Calculations on tetragonal LiBPbO$_{4}$ in I-4 with PBEsol yield a conduction-band effective mass of 0.59 m_0.
With PBEsol, we obtain for rock salt AgCl in Fm-3m (at 2 GPa) a conduction-band effective mass of 0.25 m_0. Experiment gives AgCl (Fm-3m) at ambient pressure an electron mass of 0.302 m_e.
With r2SCAN, we obtain for wurtzite CdS in P6$_{3}$mc (at 4.5 GPa) a conduction-band effective mass of 0.15 m_0. As measured, CdS (P63mc) at ambient pressure has an electron mass of 0.21 m_e (average weighted mass).
With GFN1-xTB (tight binding), we obtain for w-BN in P63mc (+1.6% biaxial strain in the (11-20) plane) a conduction-band effective mass of 1.27 m_0.
Calculations on K3AuO in Pm-3m (-1% biaxial strain in the (001) plane) with PBEsol (remark: doubtful) yield a conduction-band effective mass of 0.33 m_0.
With LDA, we obtain for rhombohedral GaAlN$_{2}$ in R-3m (keeping the InAlN$_{2}$ lattice) a conduction-band effective mass of 0.27 m_0.
With rev-vdW-DF2, we obtain for rhombohedral HfSiC$_{2}$ in R3m (remark: doubtful) a conduction-band effective mass of 0.47 m_0.
Calculations on vacancy-ordered double perovskite Cs$_{2}$SnCl$_{6}$ in Fm-3m (at 3 GPa) with GLLB-SC yield a conduction-band effective mass of 0.48 m_0.
With r2SCAN, we obtain for tetragonal In$_{2}$AlP$_{2}$Sb in I-4m2 a conduction-band effective mass of 0.10 m_0.
Calculations on wurtzite BP in P6$_{3}$mc (+2.4% (11-20) biaxial strain) with SCAN (remark: doubtful) yield a conduction-band effective mass of 0.35 m_0. Experiment gives unstrained BP (zincblende, F-43m) an electron mass of 0.67 m_e (300 K).
Calculations on AlBN2 in P3m1 (-2.25% uniaxial strain along [1-100]) with PBEsol yield a conduction-band effective mass of 0.49 m_0.
With MS2, we obtain for NaTlO2 in R-3m (at 4.5 GPa) a conduction-band effective mass of 0.24 m_0.
With r2SCAN, we obtain for cubic CuCl in F-43m (keeping the CuBr lattice) a conduction-band effective mass of 0.27 m_0. When unstrained CuCl (cubic (Td), F-43m) is measured, the electron mass is 0.4 m_e (single crystal).
With PBE, we obtain for rutile GeO$_{2}$ (at 3 GPa) a conduction-band effective mass of 0.21 m_0.
Calculations on stishovite (SiO$_{2}$) (uniaxial [110] strain of -2.4%) with AM05 yield a conduction-band effective mass of 0.54 m_0. Experiment gives SiO2 (amorphous) an electron mass of 0.5 m_e (film, tunnelling effective mass, thermally grown thin oxide, Fowler-Nordheim tunnelling).
Calculations on ZnO in F-43m with WC yield a conduction-band effective mass of 0.12 m_0. Measurements on ZnO (P63mc) find an electron mass of 0.24 mₑ.